DFT results

| Compound | Space group | Functional | Volume [Å³ per atom] | experiment |
|---|---|---|---|---|
| GeSiCSn | Cm | LDA | 17.8 | - |
| FeSi-type RuSi | P213 | MACE-MPA-0 (machine-learned potential) | 13.2 | - |
| MoZr₃C₄ | C2/m | PET-OMAD-S (machine-learned potential) | 11.9 | - |
| BaCaZr2O6 | I-42m | MACE-MPA-0 (machine-learned potential) | 14.5 | - |
| cubic indium arsenide | F4̄3m | PBE | 30.1 | volume = 27.79 Å³/atom (diffraction) |
| VHfSe₄ | P2/m | PBE+D3(BJ) | 21.4 | - |
| ordered Si₀.₅Ge₀.₅C | P4̄m2 | MACE-MPA-0+D3(BJ) (machine-learned potential) | 11.2 | - |
| ordered Cs₀.₅K₁.₅AgBi | Pm | SevenNet-0 (machine-learned potential) | 39.1 | - |
| NaLiCl2 | P4/mmm | rev-vdW-DF2 | 20.0 | - |
| Sc2GeSiO7 | Cm | SevenNet-0+D3(BJ) (machine-learned potential) | 12.1 | - |
| Cd2TeSe | P-4m2 | PBE+D3(BJ) | 32.0 | - |
| ordered Al₀.₂₅In₀.₅Ga₀.₂₅N | P4̄2m | PET-OMat-S (machine-learned potential) | 13.5 | - |